Benchmark for K3Bi5Cu2S10 (Pnnm)

### Volume
| source | value | notes |
|---|---|---|
| r²SCAN+rVV10 | 25.07 Å³/atom | calculated |
| lab | 25.30 Å³/atom | diffraction |